Simulation summary

Calculations on monoclinic Ba2 Cu1 O6 Te1 [C2/m, #12] with HSE06 yield a volume of 14.2 Å³/atom. Experimentally, Ba2 Cu1 O6 Te1 (I4/m) has a volume of 13.50 Å³/atom (diffraction).
Calculations on HgCr2Se4 [Fd-3m] with vdW-DF2 yield a longitudinal speed of sound of 3.72 km/s, a transverse speed of sound of 1.88 km/s and a Debye temperature of 212 K. In the lab, it shows a Debye temperature of 540 K (spinel, high temperature range).
With LC-ωPBE, we obtain for beta-CdTeO₃ (geometry: r2SCAN) a calculated band gap of 8.94 eV. Experiment gives CdTeO3 (phase not stated) a band gap of 3.9 eV (direct).
With vdW-DF-cx, we obtain for Rb2CuVS4 [Fddd] a formation energy of -1.08 eV/atom.